CdCl2-type nickel(II) chloride by vdW-DF-C09 (remark: without LO-TO splitting) -> highest-frequency Γ mode without LO–TO splitting 270 cm^-1
N2PbSi in P3m1 by DFT-LDA -> calculated bandgap 0.67 eV
B2C2Cd3Ge3 in P-6m2, at a pressure of 1.5 GPa by GGA-PBEsol -> volume 15.1 A^3/atom
AlGaIn2N4 in I-4, +3% (001) biaxial strain, out-of-plane dimension fixed by GFN1-xTB (tight binding) -> energy relative to the unstrained structure 14.77 meV atom⁻¹, mean biaxial stress (tension positive) 5.076 GPa
HfSiO4 (hafnium orthosilicate) in P2 by r²SCAN -> calculated bandgap 5.15 eV [experiment: HfSiO4 (amorphous): band gap = 6.0 eV]
4H-zinc sulphide, ε_biax = -0.8% in the (0001) plane by GGA-PBEsol (remark: without LO-TO splitting) -> highest-frequency Γ mode without LO–TO splitting 342 cm^-1 [experiment: unstrained ZnS (F-43m): highest zone-centre phonon = 278 cm⁻¹ (at 16 K, by Raman scattering)]
MgPbSSe in R3m, -1.6% biaxial strain in the (11-20) plane by PET-OMAD-S (machine-learned potential) -> energy relative to the unstrained structure 3.937 meV atom⁻¹, mean biaxial stress (tension positive) -1.754 GPa
HfTi3O8 in Immm, +2.25% biaxial strain in the (001) plane, other dimensions held by GFN1-xTB (tight binding) (remark: doubtful) -> m_e* 1.47 m0
B2 RuTi by GGA-PBE -> volume 14.6 A^3/atom [experiment: volume = 14.47 Å³/atom (diffraction)]
SSe3Zn4 in Pm by SevenNet-0 (machine-learned potential) -> volume 22.8 A^3/atom
CuPt-ordered AsIn2Sb in R3m, ε_biax = +1.6% in the (11-20) plane by GGA-PBEsol -> a 4.502 Å, unit cell dimension c 22.23 Å, ρ 5.519 g cm⁻³, mean nearest-neighbor separation 2.704 Å, minimum distance from As to its nearest neighbors 2.661 Å, maximum first-shell bond length around arsenic 2.728 Å
As3Ba4 in I-43d by GGA-PBEsol -> volume 33.8 A^3/atom